Within DFT-r2SCAN, dhcp Al (P = 3 GPa) is found to have a volume of 15.4 Å³ per atom. In experiments on Al (Fm-3m) at ambient pressure, the volume is 16.60 Å³/atom (diffraction).